DFT results

DFT-PBEsol run on CrAu3 intermetallic in #221, (111) surface plane, 4.7 Å thick layer finished: magnetic moment per atom = 1.1 Bohr magnetons per atom
DFT-PBE run on In2SbBi (11-20) in #160, 4.8 Å thick layer finished: surface energy γ = 0.2 J/m^2
WC run on rhombohedral Al4C3 in R-3m, (11-20) surface, 8.3 Å film finished: ionisation energy = 4.7 eV
DFT-PBE run on Hf4Zr2C3N3 in #8, neutral nitrogen vacancy (V_{N}) (site 3 of 3), 24-atom supercell finished: near-Fermi-level density of states (DOS, window half-width ≈ 0.4 eV) = 0.242 states/eV per atom
WC run on L10 iron platinum finished: near-Fermi-level density of states (DOS, window half-width ≈ 0.2 eV) = 0.636 states/eV per atom, average band velocity magnitude at EF = 5.206 10⁵ m/s, spin polarization near the Fermi level = -33.21 %, highest spin magnetic moment among all atomic sites = 2.869 μB; vs experiment: ordered moment 2.8 μB (for Fe, by neutron diffraction, on a bulk sample)
PET-OMat-S (machine-learned potential) run on Mn2ZnAl intermetallic in #123, (110) surface plane, 3.9 Å thick layer finished: surface energy γ = 1.6 J/m^2
HSE06@PBE run on potassium fluoride (KF) in #225, (110) surface plane, 7.5 Å thick layer finished: theoretical minimum vertical band gap = 6.664 eV; vs experiment: bulk KF (rocksalt, Fm-3m): band gap 10.9 eV (80 K, direct, Γ15(3/2)-Γ1 interband threshold, optical absorption)
DFT-PBE run on TaWGe2Si2 (100) in #12, 12.3 Å thick layer finished: surface energy γ = 1.7 J/m^2